crystal	symmetry	case	theory	volume [Å³/atom]	experimental value
Cd1 Co2 P2	I4/mmm	-	vdW-DF3-opt1	13	-
LaCuS2	P3m1	-	HISS	23	LaCuS2 (P21/c): volume = 20.70 Å³/atom (diffraction)
In3SbSe2	I4/mmm	+2.4% uniaxial strain along [110]	r2SCAN-L	27	-
Nb1 Ni1 Si1	P4/nmm	-	MACE-MPA-0 (machine-learned potential)	14	-
BaMg4Ga2Si	P4/mmm	-	PBEsol	23	-
Cu3 In1	P63/mmc	-	PET-OMat-S (machine-learned potential)	14	-
Ni1 Sc2 Tl1	P4/mmm	-	HSE06	19	-
Hg1 O1 Sc1 Se1	C2/m	-	PBEsol	18	-
Cd3 Mg1 S2 Se2	Fmm2	-	PBEsol	26	-
F1 H3 K2 Mg1	Immm	biaxial ε∥ = +1%, (001) plane	r2SCAN+D3(BJ)	15	-
Ir1 Rh2 Ti3	P4/mmm	-	PBEsol	14	-
AlPSe4	I-4	-	r2SCAN	27	-